Benchmark for hcp CrH

Bulk modulus: measured: 248 GPa (298 K, DAC XRD compression) | calculated: PBE+D3 267 GPa; PBE0 95.7 GPa; HSE06 96.3 GPa; LDA 287 GPa; BEEF-vdW 244 GPa; revPBE+D3 274 GPa; GGA-PBEsol 271 GPa; B3LYP 84.8 GPa; HSEsol 99.5 GPa; optB86b-vdW 258 GPa; r²SCAN 83.4 GPa; GGA-PBE 249 GPa; LAK 66 GPa; optB88-vdW 248 GPa
Formation energy: measured: -6 kJ/mol, or -0.031 eV/atom (formation enthalpy, 298 to 423 K) | calculated: GGA-PBEsol -0.118 eV/atom; HSEsol -0.036 eV/atom; RPBE 0.071 eV/atom; GGA-PBE -0.015 eV/atom; revTPSS 0.061 eV/atom; LDA -0.191 eV/atom; r2SCAN0 -0.016 eV/atom; PBE0 0.012 eV/atom; AM05 -0.086 eV/atom; r²SCAN 0.04 eV/atom; OFR2 0.005 eV/atom; rVV10 0.027 eV/atom; LAK 0.082 eV/atom; HSE06 0.005 eV/atom
Lattice constant c: measured: 4.433 Å (powder, 8 K, neutron diffraction) | calculated: PBE0 4.742 Å; PBE+D3 4.301 Å; LDA 4.264 Å; vdW-DF3-opt2 4.32 Å; GGA-PBE 4.344 Å; r2SCAN+rVV10 4.514 Å; HSE06 4.746 Å; AM05 4.294 Å; r²SCAN 4.536 Å; BLYP 4.399 Å; MS2 4.458 Å; vdW-DF-cx 4.307 Å; HSEsol 4.662 Å; GGA-PBEsol 4.298 Å